* tetragonal LuBi2O4I (No. 123): LDA volume 17.1 Å³ per atom [observed: volume 17.89 Å³/atom (diffraction)]
* GaBNAs (P-6m2): r2SCAN+rVV10 volume 16.1 Å³ per atom
* marcasite-type ruthenium diarsenide: PET-MAD-S 1.6 (machine-learned potential) volume 16.9 Å³ per atom [observed: volume 16.61 Å³/atom (diffraction)]
* B2 MgSc (No. 221): r²SCAN volume 23.3 Å³ per atom